Computed values

Formula, Space group, System, measured, Theory, Remark, Net moment [μB per atom]
Co6MoW, "P-6m2, No. 187", uniaxial strain ∥ [11-20]: +3%, -, GGA-PBE, -, 0.23
Mn3OF5, P-1, -, -, GGA-PBE, not the ground state, 1.56
hcp cobalt, "P63/mmc, No. 194", -, saturation moment per atom 1.7 μB (bulk), LDA, -, 1.59
NiCoF4, "Cmmm, No. 65", +1.2% [001]/[010] shear strain, -, optB88-vdW, -, 0.17
Au4V, "I4/m, No. 87", +1.2% isotropic strain within the (110) plane, "unstrained Au4V (Ni4Mo type, I4/m): saturation moment per atom 0.184 μB", LDA, -, 0.36
Y3MnB7, Cmcm, -, -, GGA-PBE, -, 0.01
CoIr2Ru3, "P-3m1, No. 164", uniaxial strain ∥ [0001]: -0.75%, -, GGA-PBEsol, -, 0.20
MoLa2N2O2, "P-6m2, No. 187", under 2.5 GPa pressure, -, GGA-PBE, -, 0.15
Co3PtSiS2, "R-3m, No. 166", under 10 GPa pressure, -, GGA-PBE, -, 0.31
Ni9PtFe2, "P4/mmm, No. 123", uniaxial strain ∥ [100]: -1%, -, GGA-PBE, -, 0.97
Cr5Te8, "C2/m, No. 12", +1% isotropic strain within the (001) plane, "unstrained CrTe1.6 (alloy, C2/m): saturation moment per atom 0.9231 μB (saturation magnetization)", GGA-PBE, -, 0.65
Ni3CaBa2O6, "Fmmm, No. 69", -, -, PBE+U, -, 0.33
NaCr2O4, I41/amd, on the lattice of NaMo2O4, -, MS2, -, 0.00
MnTiSr2O6, "P4/mmm, No. 123", -, -, TPSS, not the ground state, 0.30
Ag3CdNiSe4, P-43m, -, -, LDA, -, 0.04
Cu2Pt3Co3, "R3m, No. 160", -, -, revPBE, -, 0.77